{"compound": "MoNbTi2O8", "space_group": "C2/m", "system": "-1% biaxial strain in the (010) plane", "method": "PBE", "density of states within about 0.4 eV of the Fermi level [states/eV per atom]": 0.407, "spin polarisation near the Fermi level [%]": 23.84, "largest spin moment on one atom [μB]": 1.243}
{"compound": "D022 tantalum trialuminide", "system": "+2% uniaxial strain along [001]", "method": "r2SCAN", "density of states within about 0.2 eV of the Fermi level [states/eV per atom]": 0.145}
{"compound": "Fe3NO4F3", "space_group": "R3", "method": "r2SCAN", "net moment [μB per atom]": 0.0}
{"compound": "VMoS2Se2", "space_group": "P-6m2", "system": "+2.4% biaxial strain in the (0001) plane", "method": "PBE", "density of states within about 0.2 eV of the Fermi level [states/eV per atom]": 0.147, "spin polarisation near the Fermi level [%]": -32.76, "largest spin moment on one atom [μB]": 1.245}
{"compound": "AgGaSSe", "space_group": "Amm2", "method": "r²SCAN+D3(BJ)", "density of states within about 0.2 eV of the Fermi level [states/eV per atom]": 0.200, "mean Fermi velocity [10⁵ m/s]": 9.048}
{"compound": "ScInGa2Se6", "space_group": "P-3m1", "method": "r2SCAN", "energy of formation [eV per atom]": -0.9}
{"compound": "HfPt2Se6", "space_group": "C2/m", "method": "PBE+D3(BJ)", "lattice constant a [Å]": 18.53, "lattice constant b [Å]": 3.732, "lattice constant c [Å]": 5.708, "density [g/cm³]": 8.772, "mean distance to the nearest neighbour [Å]": 2.547, "β of the conventional cell [°]": 91.64}
{"compound": "delafossite copper indium oxide", "space_group": "R-3m", "method": "PBE", "remark": "without LO-TO splitting", "top optical phonon [cm⁻¹]": 626, "measured": "highest zone-centre phonon 678 cm⁻¹ (3-layer polytype, powder, Raman)"}